Compound  Symmetry  System  Method  Remark  Result  measured
Fe  Fm-3m  (001) surface, 3.4 Å film  DFT (LDA)  doubtful  density of states within about 0.2 eV of the Fermi level 2.452 states/eV per atom  -
4H-Ge  -  -  DFT-PBEsol  -  volume 23.5 Å³ per atom  Ge (Fd-3m): volume 22.63 Å³/atom (298 K, diffraction)
CsKF2  P4/mmm  (110) surface, 11.7 Å film  DFT-PBE  -  electron affinity 0.79 eV  -
rock-salt HfN  -  (001) face, 9.0-Å-thick slab  DFT-PBE  -  work function 1.72 eV  HfN (Fm-3m): work function 3.7 eV
Al1 Ca1 F6 Li1  No. 149  (11-20) face, 7.5-Å-thick slab  PBE0@PBE  -  calculated smallest direct gap 9.188 eV  bulk Al1 Ca1 F6 Li1 (P-31c): optical gap 11.07 eV (VUV absorption edge at 112 nm)
ordered Mg0.25Zn0.75S  No. 156  -  DFT-PBEsol  -  volume 20.0 Å³ per atom  -
BaZrO3  I4/mcm  (100) surface, 11.9 Å film  DFT (r2SCAN)  -  surface energy 1.32 J/m²  -
ordered W0.5Mo0.5Se2  No. 51  freestanding sheet, number of layers: 2  rev-vdW-DF2  -  calculated band gap 1.10 eV  W0.5Mo0.5Se2 (monolayer, P63/mmc): optical gap 1.57 eV (monolayer, 300 K, photoluminescence)
Mo1 O8 Pb2 W1  No. 82  -  PET-OMat-S (machine-learned potential)  -  bulk modulus 66 GPa  -
Bi1 Cu2 S4 Sb1  No. 31  Mg-for-Sb substitution, 1 out of 4  PBEsol+D3  -  calculated widest gap near the Fermi level 0.429 eV; calculated gap between filled and empty levels 0.000 eV  -
C6 Cr2 Ta3 V1  No. 143  -  revPBE  -  density of states within about 0.4 eV of the Fermi level 0.481 states/eV per atom; energy of mixing from VTaC2 and CrTaC2 in the P-6 structure -15.82 meV/atom  -
AlCu  -  (100) film, about 9 Å thick, with Pt for the outermost Al  DFT (LDA)  doubtful  density of states within about 0.2 eV of the Fermi level 0.314 states/eV per atom  -
InAlS3  Cm  sheet, 2 layers  HSE06@PBE  doubtful  electron affinity 5.13 eV  -
B1 K1 N2 Na2  No. 139  Cu-for-Na substitution, 1 out of 10  MACE-MPA-0 (machine-learned potential)  -  substitution energy 1.01 eV  -
TaMoS2Se2  P-6m2  As substituting for S, 1 in 8  DFT-PBE  -  density of states within about 0.4 eV of the Fermi level 0.450 states/eV per atom  -
CSi3  P3m1  As substituting for C (site 1 of 2), 1 in 8  DFT-PBEsol  doubtful: it includes the strain energy of another functional's geometry  substitution energy 0.09 eV  -
Ge2N2O  Cmc21  (010) surface, 11.6 Å film  DFT (LDA)  -  electron affinity 4.89 eV  -
Mo1 O9 Re1 W1  No. 156  -  PET-MAD-S 1.6 (machine-learned potential)  doubtful: the cell and its end members may not have kept one structure  energy of mixing from W2MoO9 and Re2MoO9 in the P-3m1 structure -3.239 meV/atom  -
B1 ZnO  -  (001) face, 6.4-Å-thick slab  DFT-PBE  -  ionization energy 5.05 eV  ZnO (P63mc): ionisation energy 7.92 eV
Hf4 Nb2 Si8 Ta1 Ti1  No. 65  -  PET-OMAD-S (machine-learned potential)  -  volume 16.2 Å³ per atom  -
ordered RuGa0.5Al0.5  No. 123  (110) face, 4.2-Å-thick slab  DFT-PBE  -  density of states within about 0.2 eV of the Fermi level 1.592 states/eV per atom  -
Bi1 Ge2 Sb1 Te5  No. 8  -  PET-OMat-S (machine-learned potential)  -  energy of mixing from Ge2Sb2Te5 and Ge2Bi2Te5 in the Cm structure 1.059 meV/atom  -
Mo1 S2 Se2 W1  No. 8  -  DFT (LDA)  -  calculated band gap 0.73 eV  Mo1 S2 Se2 W1 (alloy, P63/mmc): optical gap 1.74 eV (nanostructure, UV-Vis absorbance)
Hf1 S6 Sn2  No. 12  freestanding sheet, number of layers: 2  PBE+D3(BJ)  -  electron effective mass 0.61 electron masses  -